Computed values

| Compound | Symmetry | System | Theory | Remark | Result | measured |
|---|---|---|---|---|---|---|
| CuN3 | #141 | - | r2SCAN+rVV10 | - | formation energy from the elements 0.56 eV per atom | formation enthalpy 281 kJ/mol |
| GeMg2N2 (110) | #135 | - | GGA-PBEsol | - | surface energy σ 0.93 J m-2 | - |
| Hf2Zn | #139 | - | derived from r2SCAN, and from the RPA on the lowest face (on RPBE's orbitals, with r2SCAN's relaxation) | - | Rice–Thomson ratio μb/γ (b = atomic spacing, γ = RPA surface energy) 9.7 | - |
| NiRuS4 | P21/c | (010) surface | r²SCAN | - | surface energy σ 0.85 J m-2 | - |
| Ca3MoO6 | P21/c | - | r²SCAN | - | ε(0) 29.0 | - |
| InGaN2 | I-42d | - | r²SCAN | - | volume per atom 13.3 Å3/atom | - |
| CaCuFSe | #129 | - | HSE | - | calculated minimum direct energy gap 2.52 eV; calculated fundamental gap including spin–orbit effects 2.44 eV | - |
| AuGeTe (010) | #31 | - | RPBE | - | RPBE ΔE_ads(*H) 0.77 eV | - |
| monoclinic InO4Ta | - | interstitial Cu | the study of a defect (r2SCAN, against HSE06's band edges, with one trapped carrier's self-interaction removed) | - | defect formation enthalpy at mid-gap E_F under the growth conditions most favourable to the defect 1.86 eV; ΔE_f of the interstitial (E_F at mid-gap, μ of the pure element) 1.86 eV | - |
| delta′-NNb | #194 | interstitial He | r²SCAN | - | He–host binding energy for a single guest atom -5.16 eV; relaxation volume of one He interstitial 5.4 Å3; Δμ_tot of the cell upon incorporation of a single He atom 0.00 μB | - |
| brannerite-type CdO6V2 | - | - | r²SCAN | - | degree of elongation of the equilibrium particle shape 1.04; flatness of the Wulff construction 1.289; proportion of the equilibrium particle surface occupied by the dominant facet type 34 %; Wulff-shape surface energy Σγ_hkl A_hkl/ΣA_hkl 0.64 J m-2; nanoparticle formation energy (size 5 nm) -2.237 eV per atom; degree of sphericity of the equilibrium crystal habit 0.89 | - |
| Ta7Mo5 | Cmmm | - | r²SCAN | - | volume per atom 16.9 Å3/atom | - |
| AcTe (100) | #225 | - | LDA | - | surface energy σ 0.50 J m-2 | - |
| Ag2SSnTe2 (100) | #36 | - | r²SCAN | on (100), next to S and Sn | dissociative adsorption barrier of gas-phase H2 (r2SCAN) 1.347 eV; r2SCAN dissociative adsorption energy of H2 (adjacent fragments) 0.88 eV; transition-state (TS) energy for H2 splitting at the r2SCAN level 1.35 eV | - |
| CoGa4Pr2Si2 | #139 | - | r²SCAN | - | volume per atom 19.3 Å3/atom | - |
| Hg2Se3Zn | #9 | interstitial Ga | r2SCAN+rVV10 | with the framework broken | Ga–host binding energy for a single guest atom -1.23 eV | - |